rigid-ion Morse (force field) run on MgAl2O4 spinel [Fd-3m], -0.75% uniaxial strain along [111] finished: volume per atom = 9 Å^3/atom [lab value: unstrained MgAl2O4 (Fd-3m): volume = 9.45 Å³/atom (diffraction)]
rev-vdW-DF2 run on trigonal VSn2SSe5 [P3m1] finished: volume per atom = 24 Å^3/atom
PET-OMat-S (machine-learned potential) run on tetragonal AgAl2S4 [P-42m], +1% biaxial strain parallel to (001) finished: volume per atom = 23 Å^3/atom
r2SCAN run on tetragonal Y12AlSn3 [P4/mmm] finished: volume per atom = 28 Å^3/atom
r2SCAN run on CuBiTe3 [Cmc21] finished: volume per atom = 32 Å^3/atom
r2SCAN run on tetragonal ZrCrIr6 [P4/mmm] (remark: doubtful) finished: volume per atom = 15 Å^3/atom
HSE06 run on monoclinic Ca2LaNbO6 [C2/m] finished: volume per atom = 14 Å^3/atom
MACE-MPA-0 (machine-learned potential) run on orthorhombic Co2PtPdNi4 [Pmm2] finished: volume per atom = 12 Å^3/atom
rev-vdW-DF2 run on hexagonal SbCl5 [P63/mmc] finished: volume per atom = 31 Å^3/atom [lab value: volume = 32.43 Å³/atom (diffraction)]
MACE-MPA-0+D3(BJ) (machine-learned potential) run on monoclinic Cs2Cu2HfSe4 [P2], C222 ordered phase, 100% dissimilar pairs finished: volume per atom = 28 Å^3/atom
PBEsol run on Ti5Nb [Amm2] finished: volume per atom = 17 Å^3/atom
r2SCAN+D3(BJ) run on C3S2 [Cmce] finished: volume per atom = 21 Å^3/atom